| Formula | Space group | Case | Functional | Result | lab value |
|---|---|---|---|---|---|
| rock salt ScSb | Fm-3m | (110) in-plane biaxial strain of +1% | GGA-PBEsol | volume per atom 24.7 Å3/atom | unstrained ScSb (Fm-3m): volume = 25.05 Å³/atom (diffraction) |
| ordered LiI0.25Cl0.75 | Pm-3m | - | GGA-PBEsol | formation energy from the elements -1.69 eV/atom | - |